DFT results

GGA-PBEsol gives tetragonal TaGa3 (I4/mmm, No. 139) a volume of 15.4 Å³/atom. Experimentally, TaGa3 (I4/mmm) has a volume of 16.05 Å³/atom (diffraction).
PW91 predicts that B2 RuAl has a volume of 13.7 Å³/atom. When RuAl (Pm-3m) is measured, the volume is 13.39 Å³/atom (diffraction).
PET-MAD-S 1.6 (machine-learned potential) predicts that antifluorite Li2S (Fm-3m) has a volume of 15.3 Å³/atom. As measured, Li2S (Fm-3m) has a volume of 15.62 Å³/atom (diffraction).
GFN1-xTB (tight binding) gives wurtzite InN (ε_biax = +4.5% in the (0001) plane) a volume of 18.4 Å³/atom. As measured, unstrained InN (P63mc) has a volume of 15.39 Å³/atom (diffraction).